DFT results

In experiments on Fe4N (Pm-3m), the saturation moment per atom is 1.76 μB (γ', low temperature). With DFT-PBEsol, we obtain for tetrairon nitride (Pm-3m) a magnetic moment of 1.43 μB/atom. Calculations on CuInAl (Amm2) (+1% uniaxial strain along [100]) with DFT-PBE yield a distance from Cu to its farthest first-shell neighbor of 2.831 angstrom and an average strain perpendicular to the loading direction of -0.341 %. With DFT-PBE, we obtain for LiCuBr2 (lithium copper bromide) (P4/mmm) (remark: without LO-TO splitting) an ω_max(Γ) of 167 1/cm. With DFT-PBEsol, we obtain for AlB2GaN4 (Amm2) (uniaxial [001] strain of +2%) a frequency of the lowest Γ-point optical mode (negative values denote imaginary frequencies) of 192.1 1/cm, a ⟨ε∞⟩ of 5.221 and a direction-averaged n(0) of 2.285. Calculations on HfLiSeTe (R3m) (at p = 8 GPa) with DFT-PBE yield a theoretical bandgap energy of 0.00 eV. With DFT-PBE, we obtain for HfZr2Nb2N5 (hafnium zirconium niobium nitride) (R3m) (uniaxial [0001] strain of -1%) a mean atomic volume of 11.5 Å^3/atom. Calculations on HfN6Si4Zr (P3m1) with DFT-PBE yield a mean atomic volume of 10.9 Å^3/atom. With PBE+D3(BJ), we obtain for Cd2HgSe3 (cadmium mercury selenide) (I-4m2) a theoretical bandgap energy of 0.00 eV. With PBE+D3(BJ), we obtain for antimony telluride (R-3m) (uniaxial [11-20] strain of +0.75%) a strain energy of 0.273 meV per atom and a uniaxial stress (+ tensile, − compressive) of 0.375 GPa. Calculations on ScGaAlN3 (scandium gallium aluminum nitride) (Imm2) ((001) biaxial strain, ε = +2%) with GW (G₀W₀@PBEsol) yield a theoretical bandgap energy of 3.06 eV. Calculations on COV2 (P-6m2) with MS2 (remark: doubtful: it includes the strain energy of another functional's geometry) yield an E_f of -1.15 eV/atom. In experiments on Si0.5Ge0.5 (diamond-type random alloy, Fd-3m), the highest zone-centre phonon is 490 cm⁻¹ (film, 300 K, Raman scattering). With Tersoff (force field), we obtain for GeSi (R3m) ((0001) biaxial strain, ε = +0.5%) (remark: without LO-TO splitting) an ω_max(Γ) of 487 1/cm.